Calculated properties

According to TPSS, a two-dimensional (2D) nanosheet of trigonal In₂SeS in P3m1, no. 156 (1 layer) (remark: doubtful) has an E_vac − E_CBM of 4.47 eV. At the PBE level, an α-cristobalite GeO₂(001) slab in P4₁2₁2, no. 92 (11.0 Å film) shows an E_vac − E_CBM of 6.18 eV. According to PBE, a rhombohedral CdBe₃S₂Te₂(11-20) slab in R3m, no. 160 (9.8 Å film) has an E_vac − E_CBM of 3.54 eV. At the r²SCAN+D3(BJ)-ATM level, a rutile-type MgH₂(100) slab (20.1 Å film) shows an E_vac − E_CBM of 2.49 eV. At the PBEsol level, a monoclinic TiHfO₄(001) slab in P2/c, no. 13 (10.2 Å film) shows an E_vac − E_CBM of 4.06 eV. According to PBEsol, a trigonal AlInN₂(11-20) slab in P3m1, no. 156 (8.3 Å film) has an E_vac − E_CBM of 4.33 eV. At the PBE+D3(BJ) level, a two-dimensional (2D) nanosheet of monoclinic ZnSn₂O₃ in P2₁/m, no. 11 (1 layer) shows an E_vac − E_CBM of 2.88 eV. At the HSE06+D3(BJ)-ATM level, a rhombohedral AlGa₃As₄(11-20) slab in R3m, no. 160 (10.0 Å film) shows an E_vac − E_CBM of 4.14 eV. According to PBE+D3(BJ), the (100) surface of MgZnO2 in Pmn21 (8.3 Å film) has an E_vac − E_CBM of 3.38 eV. Experimentally, Na3Sb (hexagonal, P63/mmc) has an electron affinity of 2.5 eV (n-type photocathode). According to HSE06, a Na3As-type Na₃Sb(0001) slab (9.5 Å film) has an E_vac − E_CBM of 2.03 eV. When ZrSe2 (P-3m1) is measured, the electron affinity is 5.02 eV ((001) face, photoemission threshold minus known band gap). At the rSCAN level, an orthorhombic ZrSe₂(100) slab in Pca2₁, no. 29 (13.3 Å film) shows an E_vac − E_CBM of 3.24 eV. At the LDA level, a two-dimensional (2D) nanosheet of rhombohedral GaS in R3m, no. 160 (3 layers) shows an E_vac − E_CBM of 4.23 eV.